formula	space group	case	method	remark	result	experiment
Li4In4Sn	I4/mmm	-	r²SCAN+rVV10, from the Fermi surface	-	direction-averaged plasma frequency 5.99 eV	-
LiInSn2Se6	Cc	-	HSEsol	without LO-TO splitting	maximum zone-center phonon frequency (no LO-TO splitting) 280 cm^-1	-
PbPo	Fm-3m	-	r²SCAN	-	IR intensity of the strongest mode 1247 km/mol per formula unit; total integrated infrared absorption intensity per unit volume 16.84 km/mol per Å³; relative contribution of the strongest band to the total infrared intensity 100 %	-
ordered Ba0.5Sr0.5V2N4	P-31m	-	r²SCAN	-	lattice thermal conductivity along the most conductive direction at 300 K (BTE, r2SCAN) 7.04 W/m·K	-
Sc3InS6	R3	-	r²SCAN	-	κ_lat along the a axis at 300 K from the phonon Boltzmann equation in r2SCAN 2.75 W/m·K; b-axis lattice thermal conductivity at 300 K from the Boltzmann transport equation with r2SCAN 2.75 W/m·K; κL along c at 300 K (r2SCAN-BTE) 3.15 W/m·K; κ-weighted median phonon MFP (r2SCAN, BTE, 300 K) 47.7 nm; κL (avg., isotopically pure, 300 K, r2SCAN-BTE) 2.89 W/m·K; r2SCAN BTE 4ph share of heat-carrying phonon scattering at T = 300 K 5.7 %	-
Mg7Sn	P-6m2	-	r²SCAN	-	bulk elastic modulus 43 GPa	-
Ni3Cu4Zn	P4mm	-	r²SCAN	-	density ρ 9.18 g cm⁻³; decomposition energy (negative if stable) 37 meV/atom; cohesion energy 3.90 eV/atom; electronic density of states at the Fermi level N(EF) 0.76 per eV per atom	-
Sc4Se3S	Cmmm	-	r²SCAN+rVV10	-	formation energy from the elements -1.92 eV/atom	-
marcasite-type RuAs2	Pnnm	-	HSE06	-	calculated smallest valence-to-conduction band separation at the same k-point 1.55 eV; calculated band gap with SOC 0.97 eV	band gap 0.69 eV (powder, temperature-dependent resistivity)
KB6	Pm-3m	(111) surface	r²SCAN	-	electron work function 4.49 eV	-
BaO3	P-42_1m	-	r²SCAN	-	formation energy from the elements -1.45 eV/atom	-
GeSe	R3m	-	HSE06	-	calculated smallest valence-to-conduction band separation at the same k-point 0.86 eV; calculated band gap with SOC 0.54 eV	GeSe (Pnma): smallest direct gap 1.15 eV (single crystal, room-temperature absorption); GeSe (orthorhombic): band gap 1.2 eV (approximate value)
ilmenite-type MnSnO3	R-3	-	Boltzmann equation in r²SCAN	without scattering by spins	ratio of the largest to the smallest principal lattice thermal conductivity at 300 K calculated with r2SCAN 1.35; minimum over directions of the r2SCAN lattice thermal conductivity (LTC) at 300 K 6.11 W/m·K; direction-averaged lattice contribution to the thermal conductivity at 300 K from Boltzmann transport theory at the r2SCAN level 7.54 W/m·K	-
YCu2P2	P-3m1	(10-12) surface	r²SCAN	-	surface energy σ 0.87 J/m^2	-
Ta5V	Cmmm	(131) surface	PBEsol	-	surface energy σ 2.58 J/m^2	-
Ga2Te3	Cc	(010) surface	r²SCAN+rVV10	-	ionization potential 5.09 eV	-
BaSn5	P6/mmm	-	r²SCAN	-	calculated Eg 0.00 eV	band gap 0 eV (hP6-BaSn5 type, a metal, no gap)
hexagonal YGaO3	P6_3cm	-	HSE06	-	calculated smallest valence-to-conduction band separation at the same k-point 4.76 eV	-
Nb3Au2	I4/mmm	(001) surface	r²SCAN	-	electron work function 4.73 eV	-
ScNb3C4	Cmmm	-	r²SCAN	-	bulk elastic modulus 276 GPa	-
CuCd2InSe4	Cm	-	r²SCAN+rVV10	-	atomic volume 26.2 Å³ per atom	-
Zr5Te6	P-3m1	-	r²SCAN	-	modulus of rigidity 45 GPa; tensile modulus 113 GPa	-
CsPdBi	P2_1/m	-	r²SCAN+rVV10	-	atomic volume 34.7 Å³ per atom	-
Rb4V2O7	C2/m	-	r²SCAN+U	-	magnetic moment 0.00 μB/atom	-
FeNiSb	F-43m	-	r²SCAN	-	calculated Eg 0.00 eV	-
stannite-type Cu2CoSnS4	-	-	r²SCAN	-	formation energy from the elements -0.47 eV/atom	-
K2BeSe2	Ibam	(010) surface	r²SCAN	-	surface energy σ 0.20 J/m^2	-
YCu3	Cmcm	-	r²SCAN	-	bulk elastic modulus 102 GPa	-
RbSeO2F	Pnma	-	r²SCAN	-	modulus of rigidity 9 GPa; tensile modulus 23 GPa	-
In2Sn3S7	P21/m	-	HSE06	-	calculated Eg 1.01 eV	-
Zr3B4	Immm	-	r²SCAN	-	formation energy from the elements -0.87 eV/atom	-
chalcopyrite BeGeP2	-	(101) surface	r²SCAN	-	surface energy σ 1.16 J/m^2	-